Simulation summary

1. Sr2Sc2O5 (C2/m), (010) surface, 6.2 Å film: BLYP calculated energy band gap 3.31 eV
2. GaAl4AsSb4 (Imm2, #44), (100) surface plane, 8.6 Å thick film: r2SCAN calculated energy band gap 1.12 eV
3. AgAlTe2 (silver aluminum ditelluride) (Pmn21, #31), (100) surface plane, 8.8 Å thick film: PBEsol calculated energy band gap 1.31 eV; vs experimental value: bulk AgAlTe2 (I-42d): band gap 2.3 eV
4. LuSbI6 (C2, #5), isolated sheet, 1 ML: HISS calculated energy band gap 3.65 eV
5. TiPdNiSn (F-43m, #216): r²SCAN-L calculated energy band gap 0.00 eV
6. BaOsCoO6 (P312, #149), (11-20) surface plane, 10.2 Å thick film: r2SCAN calculated energy band gap 0.63 eV
7. Hf3N4 (trihafnium tetranitride) (C2/m, #12): HSE06 calculated energy band gap 1.91 eV; vs experimental value: Hf3N4 (I-43d): band gap 2.05 eV (soft X-ray absorption and emission spectroscopy)
8. LiZrRhPb (F-43m, #216), (110) surface plane, 9.2 Å thick film: HISS+SOC calculated energy band gap 0.26 eV
9. La2CuAl6Si4 (R-3m): HSE06 calculated energy band gap 0.00 eV
10. MgAuCu2 (I4/mmm), (100) surface, 7.7 Å film: r²SCAN+SOC calculated energy band gap 0.00 eV
11. RhNi5Cu6 (P2/m): PBEsol+DMFT calculated energy band gap 0.00 eV
12. InAl3As2Sb2 (P3m1): SCAN (remark: doubtful: the gap is so narrow that the bands may be crossed or inverted) calculated energy band gap 0.02 eV
13. Co3Pd (I4/mmm, #139), (100) surface plane, 5.4 Å thick film: HSE06 calculated energy band gap 0.00 eV
14. Cd4HgSeTe4 (Cm), (010) surface, 9.1 Å film: HSE06 calculated energy band gap 1.90 eV
15. Pt3TeS4Se (R3, #146), isolated sheet, 1 ML: HSE06+D3 calculated energy band gap 2.21 eV
16. TaAuAg (P4/nmm), (110) surface, 4.0 Å film: HSE06 calculated energy band gap 0.00 eV